First-principles data

With evGW0@r²SCAN, we obtain for AlIn₅P₄As₂ (P3m1) (+2.4% (0001) biaxial strain, out-of-plane dimension fixed) a calculated band-gap energy of 1.03 eV.

With rSCAN, we obtain for Heusler AlCo₂Nb ((001) in-plane biaxial strain of +0.8%) an average DOS within approximately ±0.2 eV of the Fermi level of 0.214 states/eV per atom, an average Fermi velocity of 4.446 10⁵ m/s, a spin polarization P close to the Fermi level of 99.98 % and a maximum atom-resolved spin moment of 1.175 μB. As measured, unstrained AlCo2Nb (Fm-3m) has an ordered moment of 0.67 μB (for Co).

Calculations on MgLa2Y (P4mm) (+1.6% biaxial strain in the (001) plane) with SOGGA yield a V/N of 30.7 A^3/atom.

Calculations on AlZn₂AuTe₄ (I-42m) (constrained to the AgZn₂AlTe₄ lattice) with DFT-r2SCAN (remark: doubtful) yield an ε∞ (isotropic average) of 9.016 and a mean long-wavelength refractive index of 3.003.

Calculations on PbZnAs₂ (R3m) with r²SCAN+rVV10 yield an average DOS within approximately ±0.2 eV of the Fermi level of 0.111 states/eV per atom.

With MACE-MPA-0 (machine-learned potential), we obtain for Co₃RuZr₂ (R-3m) (remark: without LO-TO splitting) a maximum zone-center phonon frequency (no LO-TO splitting) of 268 cm-1.

With PET-OMat-S (machine-learned potential), we obtain for InAgGeTe₄ (I-4) a C44 of 15.70 GPa, a maximum phonon frequency at Γ (simulation cell) of 216.4 cm-1, a ν (Hill average) of 0.287, a longitudinal sound velocity vl (polycrystalline) of 2.549 km s⁻¹, a transverse acoustic velocity vT in polycrystalline form of 1.392 km s⁻¹ and a ΘD (elastic) of 140.4 K.

Calculations on Hf2Pd3Ag (P4mm) with MS2 yield an average DOS within approximately ±0.2 eV of the Fermi level of 0.377 states/eV per atom.

Calculations on ordered Nb₀.₅Ta₀.₅Al₃ (C2/m) with SCAN yield an average DOS within approximately ±0.2 eV of the Fermi level of 0.133 states/eV per atom.

Calculations on GaZn₃ (I4/mmm) with DFT-r2SCAN yield a frequency of the lowest Γ-point optical mode (negative values denote imaginary frequencies) of 95.85 cm-1.

Calculations on ordered Hg₀.₂₅Zn₀.₇₅Se₀.₅Te₀.₅ (P3m1) (uniaxial strain ε = +3% along [11-20]) with DFT-PBEsol yield a V/N of 26.9 A^3/atom.

Calculations on TlCu3O2 (P2) with DFT-r2SCAN yield a crystallographic density Dx of 7.342 g/cm^3, an average nearest-neighbour interatomic distance of 1.947 Å, a cell length a of 4.393 Å, a b-axis lattice constant of 4.332 Å, a lattice constant c of 10.32 Å and an angle β between the conventional lattice vectors a and c of 100.6 degrees.

Calculations on SnTiScN (P-3m1) with DFT-HSE06 yield a calculated band-gap energy of 0.00 eV.

Calculations on SnSi₂ (I4₁/amd) with DFT-HSE06 yield a calculated direct band gap of 0.630 eV.

With DFT-r2SCAN, we obtain for CoZn₂MnSe₄ (P-42m) (remark: doubtful: the cells may be in different spin or electronic states, so their differences needn't come from the stated change) a magnetization M of 1.00 μB per atom.

Calculations on Ga₂InBSb₃P (Cm) (constrained to the InGa₂BAs₃P lattice) with optB86b-vdW yield an average DOS within approximately ±0.2 eV of the Fermi level of 0.120 states/eV per atom.

With DFT-PBEsol, we obtain for AgBaBr₆ (R-3m) a bulk modulus K of 21 GPa.

With DFT-HSE06, we obtain for stannite SnCdCu₂Se₄ (I-42m) a calculated direct band gap of 0.609 eV. When SnCdCu2Se4 (I-42m) is measured, the band gap is 0.89 eV (tetragonal).

With HSE12s, we obtain for HfYSb (I4/mmm) an average DOS within approximately ±0.4 eV of the Fermi level of 0.783 states/eV per atom.

Calculations on SrNiO3 (P63mc) with DFT-PBEsol yield a frequency of the lowest Γ-point optical mode (negative values denote imaginary frequencies) of 87.12 cm-1, an ε∞ (isotropic average) of 6.508 and a mean long-wavelength refractive index of 2.551.

Calculations on Sn6AsP5 (Cm) with DFT-HSE06 (remark: doubtful: it includes the strain energy of another functional's geometry) yield a mixing energy relative to SnP and SnAs in the C2/m structure of 0.991 meV/atom.

Calculations on CrPtS2 (R-3m) with DFT (LDA) yield a magnetization M of 0.13 μB per atom.

Calculations on monoclinic NbAlO₄ ((001) in-plane biaxial strain of +1%) with DFT-r2SCAN yield an energy difference ΔE with respect to the unstrained lattice of 2.870 meV/atom and a mean biaxial stress (tension positive) of 3.845 GPa.

With DFT-r2SCAN, we obtain for ordered LiIn₀.₅Ga₀.₅Te₂ (I-4) a frequency of the lowest Γ-point optical mode (negative values denote imaginary frequencies) of 48.11 cm-1.

With DFT-PBEsol, we obtain for AlSr (I4/mmm) a bulk resistivity at room temperature of 79.8 μΩ·cm.

With DFT-r2SCAN, we obtain for Ta4W2Mo3 (P-3m1) an average DOS within approximately ±0.2 eV of the Fermi level of 0.598 states/eV per atom.

Calculations on CsCl-type VFe ((001) in-plane biaxial strain of -2%) with PET-OMat-S (machine-learned potential) yield an energy difference ΔE with respect to the unstrained lattice of 4.463 meV/atom and a mean biaxial stress (tension positive) of -3.111 GPa.

Calculations on Ni₄PdW (F-43m) with DFT-r2SCAN yield a λ of 0.181 and an electronic MFP λe (T = 300 K) of 6.053 nm.

Calculations on InSc₂LuN₄ (I4/mmm) with PET-OMAD-S (machine-learned potential) (remark: without LO-TO splitting) yield a maximum zone-center phonon frequency (no LO-TO splitting) of 518 cm-1.

With DFT-HSE06, we obtain for V5Ru (Cmmm) a V/N of 12.9 A^3/atom.

With GW (G₀W₀@r²SCAN), we obtain for RbNa2SbSeS3 (Cm) (on the lattice of CsNa2SbSeS3) a calculated direct band gap of 4.184 eV.

With evGW@r²SCAN, we obtain for ordered Mg₀.₂₅Zn₀.₇₅S₀.₇₅Te₀.₂₅ (P3m1) a calculated band-gap energy of 1.84 eV.